Simulation summary

## tetragonal Zr<sub>5</sub>MoZn<sub>4</sub> (No. 123)
r2SCAN results
bulk elastic modulus: 118 GPa

## trigonal Nb<sub>3</sub>Fe<sub>8</sub>Al (No. 156)
r2SCAN results
bulk elastic modulus: 161 GPa

## orthorhombic Zr<sub>4</sub>BN (No. 74)
r2SCAN results
bulk elastic modulus: 125 GPa

## HfTaB2 (Amm2)
r2SCAN results
bulk elastic modulus: 245 GPa

## tetragonal BaIrGa<sub>6</sub> (No. 123)
r2SCAN results
bulk elastic modulus: 79 GPa

## brannerite CdV<sub>2</sub>O<sub>6</sub>
r2SCAN results
bulk elastic modulus: 84 GPa

## hexagonal CaAgTl (No. 187)
r2SCAN results
bulk elastic modulus: 46 GPa

## orthorhombic ZnSiN<sub>2</sub> (No. 33)
r2SCAN results
bulk elastic modulus: 214 GPa

## trigonal SrMg<sub>5</sub>Sb<sub>4</sub> (No. 164)
r2SCAN results
bulk elastic modulus: 44 GPa

## triclinic AsTeSe<sub>2</sub> (No. 1)
r2SCAN+D4 results
bulk elastic modulus: 8 GPa

## MoFeP (Pnma)
PBEsol results
bulk elastic modulus: 297 GPa

## orthorhombic TiMo<sub>3</sub> (No. 71)
r2SCAN results
bulk elastic modulus: 226 GPa

## MnN (F-43m)
r2SCAN+rVV10 results
bulk elastic modulus: 161 GPa
measured: MnN (I4/mmm): bulk modulus = 173 GPa (powder, X-ray diffraction in a diamond anvil cell)

## hexagonal ZrFe<sub>6</sub>Ge<sub>6</sub> (No. 191)
r2SCAN results
bulk elastic modulus: 144 GPa

## tetragonal RbLaNb<sub>2</sub>O<sub>7</sub> (No. 123)
r2SCAN results
bulk elastic modulus: 84 GPa

## monazite-type CaSO<sub>4</sub>
r2SCAN+rVV10 results
bulk elastic modulus: 82 GPa
measured: CaSO4 (anhydrite): bulk modulus = 54.9 GPa (298 K, adiabatic, isotropic average)

## orthorhombic BaSc<sub>2</sub>Te<sub>4</sub> (No. 62)
r2SCAN results
bulk elastic modulus: 46 GPa

## monoclinic RhSi (No. 14)
r2SCAN results
bulk elastic modulus: 193 GPa

## cubic Eu<sub>3</sub>InO (No. 221)
r2SCAN results
bulk elastic modulus: 50 GPa

## rhombohedral GaGeSe (No. 166)
r2SCAN+rVV10 results
bulk elastic modulus: 39 GPa

## tetragonal CaPt<sub>4</sub>Ga<sub>2</sub> (No. 136)
r2SCAN results
bulk elastic modulus: 163 GPa

## Te2O5 (P21)
r2SCAN results
bulk elastic modulus: 52 GPa

## rhombohedral Y<sub>4</sub>Ti<sub>3</sub>SnO<sub>14</sub> (No. 166)
r2SCAN results
bulk elastic modulus: 198 GPa

## hexagonal Sc<sub>2</sub>(SeO<sub>3</sub>)<sub>3</sub> (No. 176)
r2SCAN results
bulk elastic modulus: 20 GPa

## tetragonal BaTa<sub>2</sub>Nb<sub>2</sub>O<sub>6</sub> (No. 123)
r2SCAN results
bulk elastic modulus: 217 GPa

## C40 NbSi<sub>2</sub> (No. 180)
r2SCAN results
bulk elastic modulus: 184 GPa
measured: bulk modulus = 191.5 GPa (single crystal, resonant ultrasound spectroscopy)

## orthorhombic Y<sub>3</sub>AlO<sub>6</sub> (No. 36)
r2SCAN results
bulk elastic modulus: 152 GPa

## Fe4Co5 (I4/mmm)
r2SCAN results
bulk elastic modulus: 202 GPa

## orthorhombic Sr<sub>3</sub>GeO (No. 62)
r2SCAN results
bulk elastic modulus: 49 GPa

## GaPO4 (C2221)
r2SCAN results
bulk elastic modulus: 19 GPa

## wurtzite-derived CdGeN<sub>2</sub>
r2SCAN results
bulk elastic modulus: 163 GPa

## C49 HfSi<sub>2</sub> (No. 63)
r2SCAN results
bulk elastic modulus: 136 GPa